DFT results

Calculations on La3ThRu6Os2 (R-3m) with DFT-r2SCAN yield an E_form of -0.18 eV/atom.
Calculations on ScNb3O6 (P63/mcm) with DFT-r2SCAN yield an E_form of -2.95 eV/atom.
With r²SCAN+rVV10, we obtain for BiTa3Nb15Sb10Te31 (P3m1, #156) an E_form of -0.46 eV/atom.
Calculations on Li2(NH3)2AsH (C2, #5) with vdW-DF3-opt2 yield an E_form of -0.36 eV/atom.
Calculations on intermetallic RhZnAl (I4mm, #107) with DFT-PBEsol yield an E_form of -0.57 eV/atom.
In the lab, HfSiO4 (I41/amd) shows a formation enthalpy of -2050 kJ/mol (powder, 298 K, drop solution calorimetry). Calculations on scheelite-type HfSiO4 (I41/a, #88) with r²SCAN0 yield an E_form of -3.46 eV/atom.
With DFT-r2SCAN, we obtain for the magnesium titanium nitride Mg4Ti7N12 (C2, #5) an E_form of -1.57 eV/atom.
Calculations on Sc6Hf3C6Sb2 (P-31m) with DFT-r2SCAN yield an E_form of -0.90 eV/atom.
With DFT-HSE06, we obtain for Li2CuAlSiS5 (C2221, #20) an E_form of -1.09 eV/atom.
Calculations on Sr2CaONF (Imm2, #44) with DFT-r2SCAN yield an E_form of -2.40 eV/atom.
With DFT-r2SCAN, we obtain for ordered Hf0.5Zr0.5O2 (P21, #4) an E_form of -3.75 eV/atom.
Calculations on intermetallic TaFe2Be3 (P6/mmm, #191) with DFT-PBEsol yield an E_form of -0.15 eV/atom.
With r²SCAN+U+rVV10, we obtain for the sodium copper oxide NaCu2O4 (I41/a, #88) an E_form of -0.70 eV/atom.
With HSE06+D3, we obtain for the calcium tin telluride Ca5SnTe6 (P-3m1, #164) an E_form of -1.63 eV/atom.
Calculations on Cu2BeSiTeS3 (Pc, #7) with DFT-HSE06 yield an E_form of -0.60 eV/atom.
Calculations on the yttrium bismuth aluminum oxide YBiAl2O6 (Pmc21, #26) with DFT-r2SCAN yield an E_form of -2.94 eV/atom.
Calculations on Ta3CdP2S2 (P63/mmc, #194) with DFT-r2SCAN yield an E_form of -0.98 eV/atom.
With DFT-PBEsol, we obtain for the titanium nitride Ti5N6 (Cmme, #67) an E_form of -1.68 eV/atom.
With r²SCAN+D4, we obtain for Al5Ta24Se49 (Cm) an E_form of -0.91 eV/atom.
With DFT-r2SCAN, we obtain for the lutetium indium niobium oxide Lu7InNb8O31 (P1, #1) an E_form of -3.26 eV/atom.
Calculations on MgZn2SnPN5 (P21, #4) with r²SCAN+rVV10 yield an E_form of -0.58 eV/atom.
With r²SCAN+U, we obtain for Mg3W4O16 (P1) an E_form of -2.28 eV/atom.
Calculations on VCr2C2H (P-3m1, #164) with DFT-r2SCAN yield an E_form of -0.23 eV/atom.
With DFT-HSE06, we obtain for ordered In0.25Ga0.75N (P-43m, #215) an E_form of -0.35 eV/atom.